According to WC, the Ge(Sb) defect in CsHgSb (P63/mmc, hexagonal) (site fraction 1/8) (remark: doubtful: the moment doesn't fit the electron count, so bands are partly filled on this k-mesh) has a net spin magnetisation per cell of 0.839 Bohr magnetons and a maximum site-projected spin moment of 0.456 Bohr magnetons. According to RPBE+D3, the (110) surface of AlSb (F-43m) (13.1 Å film) has a conduction band minimum below the vacuum level of 4.1 eV. Experimentally, it has an electron affinity of 3.6 eV ((110) face, photoelectric threshold minus the band gap). At the vdW-DF-C09 level, B substituting for Si in α-quartz SiO2 (P3221) (1 in 9) (remark: doubtful: it includes the strain energy of another functional's geometry) shows a ΔE_sub of 3.3 eV. At the SevenNet-l3i5+D3(BJ) (machine-learned potential) level, BiSbSe3 (Pnma, orthorhombic) (remark: doubtful: it relaxed to a cell whose proportions differ from the given one's by over 8%) shows a formation energy from the elements of -0.3 eV per atom. According to r2SCAN meta-GGA, a (10-10) film of PdTe2 (about 11 Å thick) has an electron work function of 5.0 eV. According to PBE0@PBE, the H(i)^{0} defect in Si3CO8 (C2, monoclinic) (24-atom host supercell) has a computed energy of the lowest unoccupied state relative to the highest occupied state of 4.248 eV, a net spin magnetisation per cell of 1 Bohr magnetons and a maximum site-projected spin moment of 0.268 Bohr magnetons. According to DFT (PBEsol), Ti2V2CN (C2/m, monoclinic) has an electronic DOS in a window of about ±0.4 eV centered on the Fermi energy of 0.621 states/eV per atom. According to DFT (PBEsol), the (001) surface of perovskite BaZrS3 (Pnma) (10.4 Å film) has a mean NN distance of 2.592 Å, a slab thickness d between the centres of the outermost atoms of 9.652 Å and a smallest interatomic separation of 2.342 Å. At the optB86b-vdW+U level, a (100)-oriented surface of WTiO4 (Pmma, orthorhombic) (7.9 Å thick layer) shows an electron work function of 4.7 eV. At the AM05 level, TiNbS4 (Cmmm, orthorhombic) shows an electronic DOS in a window of about ±0.4 eV centered on the Fermi energy of 0.452 states/eV per atom. At the optB86b-vdW level, the (001) surface of PdSe2 (Pa-3) (12.4 Å film) (remark: doubtful: it includes the strain energy of another functional's geometry) shows a surface formation energy of 0.5 J m⁻². At the PET-MAD-S 1.6 (machine-learned potential) level, InPtZn (Imma) shows a volume of 17 A^3/atom. According to DFT (PBEsol), WC-type NbN (P-6m2) has a formation energy from the elements of -1.4 eV per atom. Experimentally, NbN (phase not stated) has a formation enthalpy of -235.9 kJ/mol (298 K). At the DFT (PBE) level, a neutral Te vacancy (next to 4 Hf) in a sheet of HfTe3 (32-atom cell) (remark: doubtful) shows an electron work function of 5.0 eV. According to PBE+D3(BJ), ScNbS2Se2 (C2/m, monoclinic) has a unit-cell edge length a of 12.18 Å, a b of 3.513 Å, a lattice parameter c of 6.249 Å, a crystallographic density Dx of 4.507 g/cm³, a mean NN distance of 2.519 Å and a lattice angle β of the conventional cell of 97.24 °. According to rVV10, a free-standing 2D crystal of Ge2Al2Se5 (P-3m1, trigonal) (1L) has a cleavage energy Ecl of 0.3 J m⁻². At the DFT (PBEsol) level, the V(Sc)^{0} defect in ScAlO3 (R-3, rhombohedral) (40-atom host supercell) shows a computed largest eigenvalue gap in the neighborhood of the Fermi level of 4.389 eV and a computed energy of the lowest unoccupied state relative to the highest occupied state of 0.000 eV. According to DFT (PBEsol), the Al(Co)^{0} defect in CoAl5 (P2/m, monoclinic) (Al-rich limit, 36-atom supercell) has a defect formation enthalpy ΔHf of 0.1 eV. At the DFT (PBE) level, La2Ni5Cu5 (Amm2, orthorhombic) shows a volume of 15 A^3/atom. At the PBE0@PBE level, a (001)-oriented film of Li4NH (thickness ≈ 10 Å) shows a conduction band minimum below the vacuum level of 1.0 eV. At the DFT (PBEsol) level, a neutral N vacancy (site 1 of 3) in Ga5AlN5P (R3) (24-atom cell) shows a computed largest eigenvalue gap in the neighborhood of the Fermi level of 1.615 eV and a computed energy of the lowest unoccupied state relative to the highest occupied state of 0.000 eV. According to mBJ, Y2GeSiO7 (Cm, monoclinic) has a computed largest eigenvalue gap in the neighborhood of the Fermi level of 6.615 eV and a computed energy of the lowest unoccupied state relative to the highest occupied state of 6.615 eV. At the r2SCAN+rVV10 level, WMoSTe3 (P3m1, trigonal) shows a computed largest eigenvalue gap in the neighborhood of the Fermi level of 0.472 eV and a computed energy of the lowest unoccupied state relative to the highest occupied state of 0.472 eV. At the PBE+D3(BJ) level, a neutral Pt vacancy in PtTe2 (P-3m1) (27-atom cell) shows an average outward breathing displacement of the defect's nearest neighbours of 0.083 Å and a largest displacement of a host atom of 0.085 Å.